First-principles data

We ran PBEsol on CoIrNi2Si8 in R-3m (+1% uniaxial strain along [0001]) and found that its mean atomic volume is 13 Å³/atom.

We ran PBE+D3(BJ) on 2H-AgGaO2 and found that its mean atomic volume is 12 Å³/atom. As measured, AgGaO2 (Pna21) has a volume of 13.59 Å³/atom (293 K, diffraction).

We ran PET-OMat-S (machine-learned potential) on Cu2GeTe3 in Imm2 (+1% biaxial strain in the (100) plane) and found that its mean atomic volume is 28 Å³/atom.

We ran PBEsol on GeO8Si2Zr in P1, no. 1 and found that its mean atomic volume is 17 Å³/atom.

We ran PBE on Ge11Si in P3m1, no. 156 (ε_[11-20] = +1.5%, uniaxial) and found that its mean atomic volume is 24 Å³/atom.

We ran PET-MAD-S 1.6+D3(BJ) (machine-learned potential) on AlBN2 in Imm2, no. 44 (ε_[010] = +0.8%, uniaxial) and found that its mean atomic volume is 10 Å³/atom.

We ran PBEsol on Li2NbO6Ta in R3, no. 146 (ε_[0001] = -1.5%, uniaxial) and found that its mean atomic volume is 10 Å³/atom.

When Ca2HgO4Pd in P4/mmm, no. 123 is calculated with LDA, the mean atomic volume is 15 Å³/atom.